Computed values

| Formula | Symmetry | System | Method | Result | experiment |
|---|---|---|---|---|---|
| Ga5AlN6 (gallium aluminum nitride) | No. 21 | neutral N self-interstitial (N_i), 24-atom supercell | DD-r2SCANH | computed E_LUMO − E_HOMO 2.665 eV; net μ_spin per cell 1 Bohr magnetons; maximum spin magnetic moment on a single atom 0.415 Bohr magnetons | - |
| VPt4SSe9 | No. 156 | neutral antisite Pt on the Se sublattice (Pt_Se) (site 9 of 9), 45-atom supercell | r2SCAN+D3(BJ) | average outward movement of the atoms coordinating the defect site -0.095 Å; maximum host-atom displacement Δr_max 0.241 Å | - |
| orthorhombic AgCNS | - | Fe dopant on an Ag site (Fe_Ag), sublattice concentration 1/8 | HSE06 | computed largest energy gap near the Fermi level 2.255 eV; computed E_LUMO − E_HOMO 2.255 eV; net μ_spin per cell 3 Bohr magnetons; maximum spin magnetic moment on a single atom 2.739 Bohr magnetons | AgCNS (C2/c): band gap = 3.4 eV (powder, nanostructure, diffuse reflectance) |
| Au-Ag-In compound Au7Ag2In2 | No. 12 | - | LDA | density of states within about 0.4 eV of the Fermi energy 0.306 states/eV per atom | - |